Computed values

With GGA-PBEsol, we obtain for ZnTe in P6$_3$mc, #186 a lattice parameter along the a axis of 4.288 angstrom, a cell length c of 21.05 angstrom, a mass density of 5.734 g/cm^3, an average nearest-neighbor distance of 2.626 angstrom, a shortest Zn–neighbor distance in the first coordination shell of 2.624 angstrom and a longest Zn bond length in the first coordination shell of 2.636 angstrom. As measured, ZnTe (cubic, F-43m) has a density of 5.51 g/cm³ (298 K).
Calculations on BiSbO$_2$Te$_2$ in Cmmm, #65 with r²SCAN yield a mean atomic volume of 23.9 Å3/atom.
With SCAN, we obtain for Zr3SiO8 in Immm an electron effective mass of 1.31 m_0.
Calculations on BaPbSn2O6 in P4/mmm (+0.5% uniaxial strain along [001]) with r²SCAN yield a mean atomic volume of 13.9 Å3/atom.
Calculations on quartz (SiO$_2$) in P3$_1$21, #152 with vdW-DF-cx (remark: without LO-TO splitting) yield a highest Γ-point phonon frequency of 1090 cm^-1. In experiments on it, the highest zone-centre phonon is 1157 cm⁻¹ (1.5 K, infrared reflectivity fit).
Calculations on SiGe in P-6m2 with GGA-PBE yield an elastic stiffness c33 of 177.3 GPa, an elastic stiffness c44 of 43.33 GPa, a Poisson's ratio from the Hill-averaged bulk and shear moduli of 0.203, an estimated Vickers hardness (empirical correlation) of 8.280 GPa, a polycrystalline longitudinal sound velocity of 6.215 km/s and a S-wave velocity of the polycrystalline material of 3.793 km/s.
Calculations on Ag$_2$BiNbO$_6$ in R$\bar{3}$, #148 with PET-OMat-S (machine-learned potential) yield an incompressibility of 136 GPa.
Calculations on NaLiBa6N2 in P-6m2 with MACE-MPA-0 (machine-learned potential) yield a ΔH$_f$ of -0.27 eV atom⁻¹.
Calculations on chalcopyrite CuInSe$_2$ with r²SCAN yield a lattice parameter along the a axis of 5.804 angstrom, a cell length c of 11.67 angstrom, a mass density of 5.681 g/cm^3, an average nearest-neighbor distance of 2.473 angstrom, a shortest Cu–neighbor distance in the first coordination shell of 2.423 angstrom and a longest Cu bond length in the first coordination shell of 2.423 angstrom. Experimentally, it has a = 5.785, c = 11.56 Å (chalcopyrite, 298 K) and a density of 5.77 g/cm³ (chalcopyrite).
Calculations on Ta$_3$SiGe$_4$ in P$\bar{4}$3m, #215 with PET-MAD-S 1.6 (machine-learned potential) yield a lowest optical phonon frequency at Γ (imaginary shown as negative) of 22.57 cm^-1.
Calculations on Na$_2$O in Pnma, #62 (ε_[100] = +2%, uniaxial) with GGA-PBE yield a mean atomic volume of 13.8 Å3/atom. As measured, unstrained Na2O (Fm-3m) has a volume of 14.25 Å³/atom (diffraction).
With SevenNet-0 (machine-learned potential), we obtain for YSn$_2$ in Cmce, #64 a highest zone-center phonon frequency of the computed cell of 145.3 cm^-1.
With DFT-LDA, we obtain for PbSiC$_2$ in P3m1, #156 (biaxially strained by -2% in the (0001) plane) a calculated E$_g$^dir of 1.943 eV.
Calculations on InGe$_2$TaO$_6$ in Fm$\bar{3}$m, #225 with MACE-MPA-0 (machine-learned potential) (remark: without LO-TO splitting) yield a highest Γ-point phonon frequency of 873 cm^-1.
Calculations on CaZn$_3$O$_4$ in Amm2, #38 (biaxially strained by +2% in the (010) plane) with HSE06@PBE yield a calculated bandgap energy of 2.71 eV.
Calculations on RbMnBr$_3$ in P6$_3$/mmc, #194 (ferromagnetic configuration) with GGA-PBE yield a mean atomic volume of 33.1 Å3/atom. In experiments on RbMnBr3 (P63/mmc), the volume is 31.55 Å³/atom (diffraction).
Calculations on Na$_2$Ga$_2$Se$_3$Te in P3m1, #156 with rev-vdW-DF2 yield a DOS near E$_F$ (about ±0.4 eV) of 0.631 states/eV per atom.
Calculations on In$_2$GaBi$_3$ in C222, #21 (biaxially strained by -0.8% in the (100) plane) with GGA-PBEsol yield a mean atomic volume of 27.8 Å3/atom.
Calculations on Ba$_2$FeNbO$_6$ in P4/mmm, #123 with DFT-LDA (remark: doubtful: it includes the strain energy of another functional's geometry) yield a ΔH$_f$ of -2.86 eV atom⁻¹.
With r²SCAN, we obtain for LiFe$_2$ZnAs$_2$ in Pmma, #51 (biaxially strained by +2% in the (001) plane) a DOS near E$_F$ (about ±0.4 eV) of 0.475 states/eV per atom.
With GGA-PBE, we obtain for ZrTiO4 in I-4m2 (-3% uniaxial strain along [001]) a lattice parameter along the a axis of 3.956 angstrom, a cell length c of 9.955 angstrom, a mass density of 4.328 g/cm^3, an average nearest-neighbor distance of 1.991 angstrom, a shortest Ti–neighbor distance in the first coordination shell of 1.962 angstrom and a longest Ti bond length in the first coordination shell of 2.005 angstrom. Experiment gives unstrained ZrTiO4 (orthorhombic, Pbcn) a density of 5.15 g/cm³ (theoretical density from unit cell).
With GGA-PBE, we obtain for ordered Mg$_{0.5}$Zn$_{0.5}$O in C2/m, #12 a ΔH$_f$ of -1.99 eV atom⁻¹.
With PBE+D3, we obtain for a 2D form of Bi$_2$STe$_2$ (remark: doubtful) an ionization potential (IP) of 6.15 eV.
With r2SCAN+rVV10, we obtain for Sn$_3$CGe$_2$ in I$\bar{4}$m2, #119 (biaxially strained by +2.25% in the (001) plane) a DOS near E$_F$ (about ±0.2 eV) of 0.141 states/eV per atom.
Calculations on Ge3ZrSn2O9 in P-3m1 with AM05 yield a hole effective mass m$_h$* harmonically averaged over directions of 1.788 m_0.
With rev-vdW-DF2, we obtain for NiHgO4 in Amm2 a mean atomic volume of 11.1 Å3/atom.
With GGA-PBEsol, we obtain for HfZrO4 in P-4m2 (+0.75% biaxial strain in the (001) plane) a mean atomic volume of 11.1 Å3/atom.
With PET-OMat-S (machine-learned potential), we obtain for Na3BN2 in P21/c (+0.8% biaxial strain in the (100) plane) a mean atomic volume of 14.2 Å3/atom. In experiments on unstrained Na3BN2 (P21/c), the volume is 13.87 Å³/atom (diffraction).
Calculations on GeSi$_5$C$_5$Sn in P3m1, #156 with GGA-PBE yield a DOS near E$_F$ (about ±0.4 eV) of 0.122 states/eV per atom.
With GGA-PBE, we obtain for LaInGa in P$\bar{6}$m2, #187 a DOS near E$_F$ (about ±0.2 eV) of 0.567 states/eV per atom and an average band velocity magnitude at E$_F$ of 4.877 10⁵ m/s.
Calculations on B3 TiC with LDA (VWN) yield an electron effective mass of 0.55 m_0.
Calculations on HfZr$_2$TaN$_4$ in P3m1, #156 with PET-OMAD-S (machine-learned potential) yield a ΔH$_f$ of -1.78 eV atom⁻¹.